## Nb6C5N (P-31m), -0.5% (0001) biaxial strain
r2SCAN meta-GGA results
theoretical band gap: 0.00 eV

## Cs2NaFeClF5 (I4mm)
DFT (PBEsol) results
theoretical band gap: 1.35 eV

## MoNi4 (I4/m)
LDA+SOC results
theoretical band gap: 0.00 eV
lab value: band gap 0 eV (metallic, no gap)

## SO2 (Aea2), +2% uniaxial strain along [010], other dimensions held
evGW0@r2SCAN results
theoretical band gap: 7.62 eV

## Ba3In2O6 (I4/mmm)
r2SCAN meta-GGA results
theoretical band gap: 1.35 eV
lab value: band gap 2.8 eV (tetragonal, powder)

## Ag3TeSe3Br (R3m)
r2SCAN meta-GGA results
theoretical band gap: 1.03 eV

## TiNbO4 (C2/m)
LDA+U results
theoretical band gap: 0.00 eV

## rhombohedral aluminum carbide, +1.2% shear deformation between [1-100] and [11-20]
mBJ results
theoretical band gap: 1.92 eV
lab value: unstrained Al4C3 (R-3m): band gap 2.0 eV (approximate value)

## WMoAs2Br2 (P3m1), +2% (0001) biaxial strain
GW (G0W0@PBEsol) results
theoretical band gap: 0.79 eV

## La6As2SbBi3 (C2/m)
r2SCAN meta-GGA results
theoretical band gap: 0.00 eV

## Cd3ZnS3Te (P3m1)
CAM-B3LYP results
theoretical band gap: 3.15 eV

## In3AlNAs3 (P3m1), -1.2% (0001) biaxial strain
r2SCAN+SOC results
theoretical band gap: 0.00 eV

## PN2F5 (P1)
r2SCAN+D4 results
theoretical band gap: 8.11 eV

## Ca2BiI (P4/mmm)
WC results
theoretical band gap: 0.00 eV

## Hg2Ge2TeSe (P21/m)
r2SCAN meta-GGA results
theoretical band gap: 0.00 eV

## Zn2Si (Fm-3m)
LAK results
theoretical band gap: 0.00 eV

## cobalt phosphorus trisulfide (C2/m)
rev-vdW-DF2 results
theoretical band gap: 0.00 eV

## Zn4ScGaO7 (P63/mmc)
RS-DDH results
theoretical band gap: 3.71 eV

## Ta3VCo2 (Fmm2), uniaxial strain ε = +0.5% along [001]
optB88-vdW results
theoretical band gap: 0.00 eV

## Hf2ZrTiO8 (C2/m), +1.5% (001) biaxial strain
GW (G0W0@HSE06) results
theoretical band gap: 4.60 eV

## Y2CoPdC (P4/mmm), +2% biaxial strain in the (001) plane
HSE06 hybrid DFT results
theoretical band gap: 0.00 eV

## Zr2SeS (P-3m1)
HSE06 hybrid DFT results
theoretical band gap: 0.00 eV

## Y4PdPtAl2 (Pmm2)
r2SCAN meta-GGA results
theoretical band gap: 0.00 eV

## Sc6InGaN8 (C2)
rSCAN results
theoretical band gap: 1.25 eV

## InGa5P2Sb4 (P3m1)
DFT-LDA results
theoretical band gap: 0.00 eV

## C2H12B2N2 (P21/c), under 4 GPa
DFT-LDA results
theoretical band gap: 5.61 eV

## Co2Ag2CuRh (C2/m)
HSE06 hybrid DFT results
theoretical band gap: 0.00 eV

## Ca5PdCu4 (P4/mmm), on the lattice of Ca5PdAg4
DFT-LDA results
theoretical band gap: 0.00 eV

## Sc2Ni4AlSi3 (P-4m2), +3.38% shear deformation between [110] and [001]
vdW-DF-C09 results
theoretical band gap: 0.00 eV

## Nb6MnAl (Pm-3)
HISS results
theoretical band gap: 0.00 eV

## B7N3P3As (Imm2), uniaxially strained by +2.4% along [001], zero transverse strain
HSE06 hybrid DFT results
theoretical band gap: 1.27 eV

## La2As4O8BrCl (I4/mmm), on the lattice of La2Sb4O8BrCl
DFT (PBEsol) results
theoretical band gap: 0.33 eV